N₂TiV (No. 164) | MACE-MPA-0 (machine-learned potential) (remark: without LO-TO splitting) | highest optical phonon frequency at Γ: 519 cm-1
NiSn (No. 62), -2.25% uniaxial strain along [001] | LDA (remark: without LO-TO splitting) | highest optical phonon frequency at Γ: 225 cm-1
Bi₂ClLuO₄ (No. 123), -1.5% biaxial strain in the (001) plane, other dimensions held | PBE (remark: without LO-TO splitting) | highest optical phonon frequency at Γ: 551 cm-1
HgTe (No. 181) | PBEsol (remark: without LO-TO splitting) | highest optical phonon frequency at Γ: 150 cm-1; vs experiment: HgTe (zinc blende, F-43m): highest zone-centre phonon 116 cm⁻¹ (film, 1.5 K, resonant Raman scattering)
BaSnO2S (P4/mmm) | PBE (remark: without LO-TO splitting) | highest optical phonon frequency at Γ: 436 cm-1
SnPbSSe (R3m) | PBEsol (remark: without LO-TO splitting) | highest optical phonon frequency at Γ: 185 cm-1
Cd₄S₅SeZn₂ (No. 156) | MACE-MPA-0+D3(BJ) (machine-learned potential) (remark: without LO-TO splitting) | highest optical phonon frequency at Γ: 320 cm-1
Ba2PTaS6 (R-3) | PET-OMat-S (machine-learned potential) (remark: without LO-TO splitting) | highest optical phonon frequency at Γ: 377 cm-1